formula & symmetry & method & remark & result & lab value \\
\hline
LaNbO$_4$ (lanthanum orthoniobate) & No. 216 & DFT (PBEsol) & - & ΔE$_f$ -2.9 eV/atom & - \\
Hf2SnGeO8 & Cmmm & DFT (r2SCAN) & without LO-TO splitting & top zone-centre optical mode 799 1/cm & - \\
RbAuTe & No. 194 & DFT (PBEsol) & - & volume per atom 33 Å³/atom & volume 32.81 Å³/atom (diffraction) \\
LiNaAg$_2$I$_4$ & No. 121 & optB88-vdW & - & ΔE$_f$ -1.0 eV/atom & - \\